DFT results

According to PBEsol+DMFT, Rb2MnI4 (I4/mmm) ((001) plane strained biaxially by -2.25%, remaining dimensions unchanged) has a calculated Eg of 3.11 eV.
According to SevenNet-0 (machine-learned potential), YScSi2 (Amm2) has a lowest zone-center optical phonon frequency (negative if imaginary) of 113.0 cm⁻¹.
In the lab, MgGeN2 (Pna21) shows a band gap of 4.28 eV (film, optical transmittance). At the GLLB-SC level, MgGeN2 (P3m1) (uniaxial [0001] strain of -1%) shows a calculated direct band gap of 1.308 eV.
At the r2SCAN meta-GGA level, Ag2HgGeSSe3 (Cm) (remark: without LO-TO splitting) shows a highest optical phonon frequency at Γ of 354 cm⁻¹.
According to HSE06 hybrid DFT, spinel ZnGa2O4 (Fd-3m) (uniaxial [110] strain of -1.5%) has a calculated direct band gap of 4.581 eV, a strain energy Es of 1.811 meV atom⁻¹ and a uniaxial normal stress (compression negative) of -3.754 GPa.
According to TASK, NaAlS2 (I-42d) (remark: doubtful) has a harmonic mean of the directional hole effective masses of 0.980 m₀.
At the MACE-MPA-0 (machine-learned potential) level, Pb3Sn3SeS5 (Cm) (+1.5% biaxial strain in the (100) plane) shows a lowest zone-center optical phonon frequency (negative if imaginary) of 35.71 cm⁻¹.
At the r2SCAN+D3(BJ) level, Ga2SiO5 (Pnnm) shows an ε∞ (isotropic average) of 3.041 and a direction-averaged n(0) of 1.744.
According to HLE17, YK2BiSeS3 (Pm) has a calculated Eg of 2.57 eV.
At the HSE06 hybrid DFT level, ScNbRh4 (F-43m) shows a lowest zone-center optical phonon frequency (negative if imaginary) of -124.0 cm⁻¹.
At the HSE06 hybrid DFT level, TeSe3O (P1) ((010) plane strained biaxially by -1%) shows an a-axis lattice constant of 4.454 angstrom, a unit cell dimension b of 6.531 angstrom, a c of 10.35 angstrom, a theoretical density of 4.349 g/cm³, a ⟨dNN⟩ of 2.163 angstrom and a shortest center-to-vertex distance in the Te coordination polyhedron of 1.828 angstrom.
According to DFT (PBEsol), NbPd3 (Fmmm) has a density of states N(E) averaged over approximately EF ± 0.4 eV of 0.499 states/eV per atom.
At the DFT (PBEsol) level, VCuAs (P4/nmm) shows an elastic modulus C33 of 306.8 GPa, an elastic modulus C44 of 34.87 GPa, a highest Γ-point phonon frequency of the simulation cell of 335.1 cm⁻¹, a Hill-averaged Poisson ratio of 0.349, a longitudinal wave speed cL in a polycrystal of 5.261 km s⁻¹ and a transverse wave speed cT in a polycrystalline solid of 2.535 km s⁻¹.
According to DFT (PBEsol), Ga6N2P2SbAs (P1) has a transverse wave speed cT in a polycrystalline solid of 3.091 km s⁻¹ and a θD^el of 388.8 K.
Measurements on ZnGeAs2 (I-42d) find a = 5.672, c = 11.153 Å (chalcopyrite, 298 K) and a density of 5.32 g/cm³ (chalcopyrite). At the DFT (PBEsol) level, chalcopyrite ZnGeAs2 (I-42d) shows an a-axis lattice constant of 5.655 angstrom, a c of 11.19 angstrom, a theoretical density of 5.344 g/cm³ and a ⟨dNN⟩ of 2.438 angstrom.
According to TM, K2Mg2Si2O7 (P-31m) has an E_form of -2.71 eV per atom.
At the HLE16 level, Cs2CaO2 (P-3m1) shows a harmonic mean of the directional hole effective masses of 7.114 m₀.
According to MACE-MPA-0 (machine-learned potential), Tl2PbI4 (C2/m) has a B0 of 9 GPa.
According to DFT-LDA, Sc2Co3Ga (R-3m) has a calculated Eg of 0.00 eV.
At the MACE-MPA-0 (machine-learned potential) level, Ni3C (R-3c) (+1.2% biaxial strain in the (0001) plane) shows a lowest zone-center optical phonon frequency (negative if imaginary) of 114.8 cm⁻¹.
According to DFT (PBEsol), CaMnCr4Se8 (F-43m) (uniaxial [111] strain of -0.5%) has a magnetic moment of 1.21 μ_B/atom.
According to r2SCAN meta-GGA, BeZn3Te4 (I-42m) (+1% biaxial strain in the (001) plane) has a calculated direct band gap of 2.233 eV.
According to WC, TiNi5Sb (P4/mmm) (at the lattice parameters of TiPd5Sb) has a density of states N(E) averaged over approximately EF ± 0.2 eV of 0.621 states/eV per atom.
At the r2SCAN meta-GGA level, Al5PBi2Sb2 (R3m) shows a calculated Eg of 0.18 eV.